1. sanmartinite (WZnO4), +1% axial strain in the [001] direction: r²SCAN theoretical smallest direct gap 3.265 eV
2. ordered Hf0.5Zr0.5Ni4As2 (Cmmm), +2% (100) biaxial strain: PBEsol volume 13.2 Å³ per atom
3. NiMnSrSi2 (C2): r²SCAN (remark: doubtful: it includes the strain energy of another functional's geometry) formation energy -0.40 eV per atom
4. GaFeU (P-62m): PET-OMat-S (machine-learned potential) volume 16.4 Å³ per atom
5. A15 IrTi3 (Pm-3n), -1% axial strain in the [001] direction: MACE-MPA-0 (machine-learned potential) volume 15.3 Å³ per atom; vs experiment: unstrained IrTi3 (Pm-3n): volume 15.71 Å³/atom (diffraction)
6. FePO4 (C2): HSE06+BSE binding energy of the lowest direct exciton 1.793 eV, energy of the lowest bright exciton 2.752 eV
7. Ca4Sr2SeTe5 (C2/m), +1% axial strain in the [010] direction: PBEsol (remark: doubtful) electron effective mass 0.34 electron masses
8. BeTl2GeTe4 (I-42m), I-42m order with 33% unlike pairs: PBEsol+D3(BJ) density of states within about 0.4 eV of the Fermi level 0.307 states/eV per atom
9. SnV3C (Cmcm): PET-OMAD-S (machine-learned potential) bulk modulus 154 GPa
10. Al2ScLaO6 (Imm2), (001)-plane biaxial strain: +1.6%, cell clamped out of plane: r²SCAN hole mass (harmonic mean over directions) 1.186 m_e, energy relative to the unstrained cell 6.930 meV/atom, mean in-plane stress, positive in tension 6.955 GPa
11. Pb3Mg2S3Se2 (R-3m): PET-OMat-S (machine-learned potential) (remark: without LO-TO splitting) highest zone-center phonon 294 cm⁻¹
12. Ni7VGe2 (I4/mmm), at a pressure of 4 GPa: optB88-vdW volume 12.4 Å³ per atom